formula & space group & case & functional & atomic volume [Å3/atom] & experimental value \\
\hline
TiTa2NbC4 & R3m & +2% biaxial strain in the (0001) plane & GGA-PBEsol & 11.0 & - \\
Sc$_4$In$_3$YN$_8$ & #6 & (001) biaxial strain, ε = -0.8% & PET-MAD-S 1.6 (machine-learned potential) & 12.0 & - \\
FeCoSi$_4$ & #166 & - & vdW-DF & 13.6 & - \\
Nd$_2$Ru$_3$Fe$_3$Si$_4$ & #10 & - & GGA-PBEsol & 14.9 & - \\
InBAs$_2$ & #160 & - & r²SCAN & 20.8 & - \\
NbTi$_3$Si$_4$ & #6 & - & PET-MAD-S 1.6 (machine-learned potential) & 14.9 & - \\
Mg$_3$ZnO$_4$ & #166 & at 9 GPa & rigid-ion Morse (force field) & 9.0 & - \\
Ni3Pb2S2 & R-3m & - & PET-OMat-S (machine-learned potential) & 18.2 & volume 17.51 Å³/atom (diffraction) \\
HfPtSi & #62 & - & PET-OMat-S (machine-learned potential) & 16.2 & volume 15.91 Å³/atom (diffraction) \\
InAl$_7$N$_8$ & #123 & (001) biaxial strain, ε = +3% & GGA-PBEsol & 9.3 & - \\
boron subphosphide & #166 & at 6 GPa & GGA-PBE & 8.5 & - \\
Al4GaInN6 & P3m1 & biaxial ε∥ = -0.75%, (0001) plane & PET-OMat-S (machine-learned potential) & 11.5 & - \\
CdHgSTe & #25 & (001) biaxial strain, ε = +0.5% & GGA-PBE & 31.3 & - \\
rock-salt terbium arsenide & - & uniaxial strain ε = -0.5% along [110] & GGA-PBEsol & 23.8 & unstrained TbAs (Fm-3m): volume 24.69 Å³/atom (diffraction) \\
Sr2ZrTiO6 & P4/mmm & - & MACE-MPA-0 (machine-learned potential) & 13.6 & - \\
Fe$_6$Co$_5$Ni & #65 & - & EAM (force field) & 11.4 & - \\
NiCuAl$_6$ & #187 & - & GGA-PBE & 15.3 & - \\
YSc4GaN6 & Cm & -0.5% biaxial strain in the (100) plane & PET-OMat-S (machine-learned potential) & 11.8 & - \\
LiIrIn$_2$ & #225 & - & BLYP & 18.5 & volume 16.88 Å³/atom (diffraction) \\
AuScSTe & #160 & - & LDA & 24.8 & - \\
SrAl2HfO6 & P4/mmm & at 1.5 GPa & MACE-MPA-0 (machine-learned potential) & 10.2 & - \\
Zr$_3$Se$_4$Te$_2$ & #12 & at 1.5 GPa & PET-OMat-S (machine-learned potential) & 27.0 & - \\
CdAu$_3$ & #221 & - & LDA & 17.1 & CdAu3 (P4/mmm): volume 17.46 Å³/atom (diffraction) \\
face-centered cubic gold & - & - & GGA-PBEsol & 16.9 & volume 16.96 Å³/atom (diffraction) \\
Cu$_2$InAlO$_4$ & #164 & - & GGA-PBE & 12.2 & - \\
SiC & P63/mmc & +1% uniaxial strain along [11-20] & non-SCC DFTB (tight binding) & 11.5 & unstrained SiC (R3m): volume 10.33 Å³/atom (diffraction) \\
Pb$_2$TiRuO$_6$ & #25 & (001) biaxial strain, ε = -1.6% & MACE-MPA-0 (machine-learned potential) & 12.7 & - \\
CoPtCu$_6$ & #187 & (0001) biaxial strain, ε = -0.75% & GGA-PBE & 12.3 & - \\
TaW2Mo3 & Pm & +1.5% uniaxial strain along [100] & GGA-PBEsol & 15.9 & - \\
Ba$_3$Ti$_2$SnO$_9$ & #65 & uniaxial strain ε = -1.2% along [100] & GGA-PBE & 13.4 & - \\
TiVCo2Si2 & P21/m & - & LDA & 11.9 & - \\
Zn$_7$SSe$_6$ & #44 & - & GGA-PBEsol & 21.9 & - \\